Formula  Symmetry  Case  expt.  Functional  Remark  Result
MoSi3C4  #156  neutral vacancy on the Mo sublattice, supercell size: 32 atoms  -  PBE  doubtful: the average over energy may be far from the value at the Fermi level itself, and can even change the other way  DOS near E_F (about ±0.4 eV) 0.204 states/eV per atom
Ga3AlAs4  #156  neutral vacancy on the Ga sublattice (site 1 of 3), supercell size: 32 atoms  -  PBE+D3  doubtful  M_tot per cell 0.085 Bohr magnetons; max. atomic spin moment m_s 0.015 Bohr magnetons
CuPt-ordered GaAlAs2(11-20) surface  -  thickness t = 8.1 Å  -  PET-OMAD-S (machine-learned potential)  -  E_surf 0.7 J/m2
HfTa2C3(001) surface  #71  thickness t = 14.4 Å  -  r2SCAN+rVV10  doubtful: it includes the strain energy of another functional's geometry  E_surf 4.1 J/m2
lacunar spinel Mo4GaSe8  -  -  a = 10.202 Å (300 K, diffraction)  PBEsol  -  lattice constant a 10.12 Å; crystal density 6.957 g/cm3; mean nearest-neighbour distance 2.438 Å; shortest interatomic distance d_min 2.411 Å
niobium phosphide (NbP)  #109  (110)-oriented surface, thickness t = 3.5 Å  -  PBE  -  E_surf 2.1 J/m2
CaCu5  #191  neutral vacancy on the Ca sublattice, 36-atom simulation cell, Cu-rich chemical potentials  -  PBE  doubtful: it includes the strain energy of another functional's geometry  E_f 1.4 eV
CoNiAl(11-20) surface  #156  thickness t = 6.5 Å  -  PBEsol  -  work function φ 4.4 eV
cesium tin(IV) chloride (Cs2SnCl6)  #225  neutral vacancy on the Sn sublattice, 36-atom cell, chemical potentials of the pure elements  -  PET-OMat-S (machine-learned potential)  -  E_f 8.4 eV
CsMnP(100) surface  #129  thickness t = 7.6 Å  -  PBEsol  -  E_surf 0.6 J/m2
Al3Ag(111) surface  #221  thickness t = 9.4 Å  -  RPBE  -  work function φ 3.8 eV
Zn5S4Te  #119  -  -  Stillinger-Weber (force field)  -  lowest optical phonon frequency at Γ (imaginary shown as negative) 52.04 1/cm
TiMoSi2  #31  -  -  SevenNet-l3i5 (machine-learned potential)  -  average volume per atom 15 A^3/atom
TiSi  Cmmm  -  -  PBEsol  -  average volume per atom 14 A^3/atom
TiSiC2(11-20) surface  #160  thickness t = 4.8 Å  -  PBEsol  -  E_surf 2.3 J/m2
In2CS  #156  Ti on the In site (3-fold site), (0001) biaxial strain ε_∥ = +1% (ordered-cell indexing), 12.5% Ti  -  rSCAN  doubtful: the moment doesn't fit the electron count, so bands are partly filled on this k-mesh  calculated width of the largest electronic gap close to E_F 0.824 eV; calculated gap between the highest occupied and lowest unoccupied levels 0.000 eV
Nb4C4N  #8  -  -  LDA  doubtful: it includes the strain energy of another functional's geometry  ΔH_mix relative to Nb4N5 (I4/m) and Nb4C5 (I4/m) -7.800 meV atom⁻¹
Hf3SSe5  #156  neutral interstitial H, supercell size: 36 atoms  -  rVV10  doubtful: the moment doesn't fit the electron count, so bands are partly filled on this k-mesh  M_tot per cell 0.647 Bohr magnetons; max. atomic spin moment m_s 0.094 Bohr magnetons
Cu5Zn  #164  -  -  PBEsol  -  average volume per atom 12 A^3/atom
face-centered cubic palladium(111) surface  -  thickness t = 17.9 Å  Pd (fcc, Fm-3m): mean surface energy = 2.1 J/m²  r2SCAN+SOC  doubtful: it includes the strain energy of another functional's geometry  E_surf 1.6 J/m2
Ga2PSb  #156  Te on the Sb site, 1 of 9 replaced  -  PBEsol  -  substitution energy 0.1 eV
PdNiSi2  Pmn21  -  -  PBEsol  -  average volume per atom 13 A^3/atom
AlBN2  -  atomically thin sheet  -  RPBE  -  conduction band minimum below the vacuum level 1.8 eV
TaMoTe3Se  -  atomically thin sheet  -  PBEsol+SOC  -  calculated band gap E_g 0.0 eV
CaCdZn  Ima2  -  -  PBE  -  calculated band gap E_g 0.0 eV
ZrSnS3Se  P3m1  Sb substituting for Sn, 1 in 4  -  PBE+D3(BJ)  -  lattice constant a 3.686 Å; lattice constant c 11.78 Å; ⟨d⟩ from the doped site to its 6 NNs 2.640 Å; volumetric strain based on volume per atom 0.351 %
TiSi2O6  #5  Er on the Ti site, 1 of 4 replaced  -  r2SCAN+D3(BJ)-ATM  -  M_tot per cell 4 Bohr magnetons; max. atomic spin moment m_s 3.215 Bohr magnetons
GeSiO4  #31  -  -  MACE-MPA-0 (machine-learned potential)  -  average volume per atom 9 A^3/atom
mercury telluride (HgTe)  -  (110) slab, about 12 Å thick, with sulfur in place of the outermost tellurium  -  HSE06@PBE  -  conduction band minimum below the vacuum level 5.1 eV
antifluorite diiridium phosphide(111) surface  -  thickness t = 16.1 Å  -  PBE  doubtful  DOS near E_F (about ±0.2 eV) 0.326 states/eV per atom
Ba4ZnCd3O4Se4  Pm  -  -  HSE03  doubtful: it includes the strain energy of another functional's geometry  ΔH_mix relative to BaZnOSe (Pm) and BaCdOSe (Pm) 2.918 meV atom⁻¹
Fe3NiB4  #6  C on the B site (site 1 of 4), doped with 12.5% carbon  -  PBEsol  -  DOS near E_F (about ±0.4 eV) 0.652 states/eV per atom; spin polarisation in the vicinity of the Fermi level -40.83 %; M_tot per cell 3.885 Bohr magnetons; max. atomic spin moment m_s 0.915 Bohr magnetons